First-principles data

| Formula | Symmetry | Case | lab value | Theory | Remark | Result |
|---|---|---|---|---|---|---|
| HfGeO<sub>4</sub> | Cmmm, no. 65 | - | - | PBEsol | - | a-axis length 6.535 Å; lattice parameter b 6.652 Å; c 3.050 Å; density ρ 7.894 g/cm3; mean nearest-neighbour (NN) spacing 1.942 Å; min. O–1NN distance 1.897 Å |
| HfSSe | - | sheet | - | HSE06 | - | EA 4.76 eV |
| AlGa<sub>5</sub>N<sub>6</sub> | P3m1, no. 156 | +1.6% biaxial strain in the (0001) plane | - | HSE06@PBE | - | calculated smallest valence-to-conduction band gap at the same k-point 3.288 eV |
| ScInO3 | P63/mmc | +3% biaxial strain in the (10-10) plane | - | PBEsol | - | V/N 13.2 Å^3/atom |
| Mn | Im-3m, no. 229 | - | Mn (I-43m): volume 12.21 Å³/atom (298 K, diffraction) | MACE-MPA-0 (machine-learned potential) | - | V/N 11.0 Å^3/atom |
| IrCaO<sub>3</sub> | Cmcm, no. 63 | -1% biaxial strain in the (001) plane | unstrained IrCaO3 (Cmcm): volume 11.34 Å³/atom (diffraction) | PBE | - | V/N 11.5 Å^3/atom |
| CeCsO<sub>2</sub> | P4/mmm, no. 123 | +2% uniaxial strain along [001] | - | PBE | - | V/N 24.2 Å^3/atom |
| Zr<sub>2</sub>PbBaO<sub>6</sub> | Pmm2, no. 25 | -1.2% uniaxial strain along [100] | - | LDA | - | electron band mass 0.65 m_e |
| Pb<sub>2</sub>SSe | R3m, no. 160 | - | - | AM05 | - | hole conductivity effective mass (directional harmonic mean) 0.627 m_e |
| BaSrNF | R3m | - | - | PBE | - | electron band mass 0.68 m_e |
| TiSiN<sub>2</sub>O | Cc, no. 9 | - | - | r2SCAN | doubtful: it includes the strain energy of another functional's geometry | formation enthalpy -1.93 eV atom⁻¹ |
| Ga<sub>2</sub>InSb<sub>3</sub> | P3m1, no. 156 | - | - | r2SCAN+rVV10 | - | V/N 30.6 Å^3/atom |